formula  symmetry  system  method  remark  result  experiment
ScGaAl2N4  Cmmm  +1.5% uniaxial strain along [100], other dimensions held  PET-OMAD-S (machine-learned potential)  -  lowest optical phonon at the zone centre (negative if imaginary) 175.3 cm⁻¹  -
RbLiAg2Te2  P-3m1, No. 164  -  PBEsol  -  formation energy -0.59 eV per atom  -
Ti2V3  Fmmm, No. 69  -  r2SCAN  -  volume 14.8 Å³ per atom  -
Ta2Li  P2_1/m, No. 11  -  HSE06  -  density of states within about 0.2 eV of the Fermi level 0.817 states/eV per atom; shear modulus (Hill average) 21.91 GPa; Young's modulus (Hill average) 60.42 GPa; Poisson's ratio (Hill average) 0.379; longitudinal speed of sound in a polycrystal 3.147 km/s; transverse speed of sound in a polycrystal 1.390 km/s  -
MgNb2Ni3  P4/mmm, No. 123  -  HISS  -  volume 13.7 Å³ per atom  -
AgCu2InS4  I-42m  -  r2SCAN  -  volume 20.5 Å³ per atom  -
La2Tl2SSe3  P3m1, No. 156  -  PBEsol  -  volume 30.1 Å³ per atom  -
Cd2Zn4S5Se  R3m, No. 160  -  Stillinger-Weber (force field)  -  volume 21.8 Å³ per atom  -
LiYSe2  P4/mmm  -  vdW-DF-cx  -  formation energy -1.76 eV per atom  -
AgAuAl2O4  P-6m2, No. 187  -  r2SCAN  -  mean electron effective mass 0.56 electron masses  -
Pb5SeTe4  C2/m  -  PBEsol  without LO-TO splitting  highest zone-center phonon frequency 115 cm⁻¹  -
CaLaPdCu  Amm2, No. 38  -  TPSS  -  density of states within about 0.2 eV of the Fermi level 0.688 states/eV per atom; mean Fermi velocity 3.844 10⁵ m/s  -
germanium monosulfide  P3m1, No. 156  -1% (0001) biaxial strain  LDA  doubtful: it relaxed to a cell whose proportions differ from the given one's by over 8%  energy relative to the unstrained cell 1.523 meV/atom; mean in-plane stress, positive in tension -1.179 GPa  -
Ga2AlBP4  R3m, No. 160  -2.25% (11-20) biaxial strain  PBEsol  doubtful  mean electronic relative permittivity 10.17; long-wavelength refractive index (mean over directions) 3.189  -
MgAu2Al  P63/mmc  -  HSE06  -  elastic constant C33 175.6 GPa; elastic constant C44 43.55 GPa; Poisson's ratio (Hill average) 0.301; longitudinal speed of sound in a polycrystal 4.090 km/s; transverse speed of sound in a polycrystal 2.184 km/s; elastic Debye temperature 277.3 K  -
Si5C3SnGe  Cm, No. 8  -  SevenNet-l3i5 (machine-learned potential)  -  elastic Debye temperature 462.7 K  -
BaCaAg2As2  P-3m1, No. 164  -  HSE06  -  calculated smallest direct gap 0.512 eV; hole mass (harmonic mean over directions) 0.082 m_e  -
Cd4SSe2Te  R3m  +2% biaxial strain in the (10-10) plane  MACE-MPA-0 (machine-learned potential)  -  lowest optical phonon at the zone centre (negative if imaginary) 26.59 cm⁻¹  -
Pb2SnZnTe4  Pm, No. 6  -  PBEsol  -  lowest optical phonon at the zone centre (negative if imaginary) 19.94 cm⁻¹  -
Sr2PtAl  R3m, No. 160  +2% axial strain in the [11-20] direction  optB88-vdW  -  lowest optical phonon at the zone centre (negative if imaginary) 68.96 cm⁻¹  -
Al3Bi2SbO6  C2/m, No. 12  -  r2SCAN  -  bulk modulus 152 GPa  -
Ta2CN  P-3m1  -  OFR2  -  density of states within about 0.2 eV of the Fermi level 0.458 states/eV per atom  -
Pd5AgTe  P4/mmm, No. 123  -  LDA  -  formation energy -0.16 eV per atom  -
monoclinic hafnium oxide  -  shear strain of +1.12% between the [001] and [010] directions  PBEsol  -  calculated smallest direct gap 4.047 eV  unstrained HfO2 (monoclinic, P21/c): smallest direct gap 5.61 eV (powder, 300 K, diffuse reflectance)